DFT results

HSE06 with spin-orbit coupling run on Na2AuSb (space group R3m) finished: HSE06+SOC band gap = 0.22 eV
DFT (r2SCAN) run on ThMo2O8 (space group I4/m) finished: net magnetic moment μ = 0.0 μ_B/atom
DFT (r2SCAN) run on LiTlHfTe3 (space group Cmcm) finished: static dielectric constant = 46
DFT (r2SCAN) run on SnWO4 (space group P213) finished: net magnetic moment μ = 0.0 μ_B/atom
r²SCAN+rVV10 run on NaPdH4 (space group Cmmm) finished: maximum directional plasma frequency ωp,max = 3.83 eV
PBEsol, at 300 K with vibrations run on hafnon (HfSiO4) finished: mean atomic volume at room temperature from the PBEsol functional with lattice vibrations = 10.85 A^3/atom [measured: volume = 10.73 Å³/atom (diffraction)]
DFT (r2SCAN) run on ordered Cs0.5Na0.5AcO2 (space group P3m1) finished: mean atomic volume = 20 A^3/atom
DFT (r2SCAN) run on LaTcRu (space group Imma) finished: net magnetic moment μ = 0.0 μ_B/atom
r²SCAN+rVV10 run on KGeBr2F (space group P21/m) finished: frequency of the highest optical mode at q = 0 neglecting LO–TO splitting = 543 1/cm, position of the strongest Raman peak between 120 and 400 cm⁻¹ = 183 1/cm, Raman scattering efficiency of the strongest peak in the 120–400 cm⁻¹ range = 306.0 10⁻⁹ per cm and steradian, total Raman dS/dΩ (non-LO modes, 120–400 cm⁻¹) = 387.7 10⁻⁹ per cm and steradian, fraction of the full spectrum's integrated Raman intensity due to the strongest line from 120 to 400 cm⁻¹ = 33 %
r²SCAN+D4 run on 3R-WSe2 finished: minimum splitting between the top two valence bands near the VBM = 1.58 eV, lowest hole effective mass in any crystal direction = 0.83 m_0, effective hole mass mh* along the direction of largest mass = 0.93 m_0, energy separation between the highest and second-highest valence bands at the VBM k-point = 1.67 eV, hole effective mass averaged in the layer plane = 0.83 m_0 [measured: WSe2 (monolayer, P63/mmc): hole mass = 0.45 m_e (monolayer, temperature dependence of Shubnikov-de Haas oscillation amplitude)]
r²SCAN+rVV10 with independent particles and HSE06's gap run on InNbCl6 (space group P312) finished: high-frequency dielectric constant ε∞ in the independent-particle approximation = 10.96, spread of the absorption onset energy E_onset between polarisations = 0.06 eV, theoretical maximum solar cell efficiency for a film 500 nm thick = 26.0 %, α(589 nm) = 12.57 per μm
DFT (r2SCAN) run on CrB-type VB (space group Cmcm) finished: density ρ = 5.72 g/cm³, energy relative to competing phases = -56 meV/atom, cohesive energy (E_coh) = 6.35 eV atom⁻¹, total DOS at the Fermi energy = 0.28 per eV per atom [measured: density = 5.6 g/cm³]
DFT (r2SCAN) run on Ra2Pd (space group Pa-3) finished: mean atomic volume = 45 A^3/atom
r²SCAN+D3 run on CaGaTeBr3 (space group P3m1) finished: E_f = -1.5 eV atom⁻¹
r²SCAN+rVV10 run on vacancy-ordered double perovskite Cs2HfCl6 finished: mean atomic volume = 30 A^3/atom
r²SCAN+rVV10 run on Rb2NaInI6 (space group Fm-3m) finished: calculated smallest direct band-gap energy Eg,dir = 1.11 eV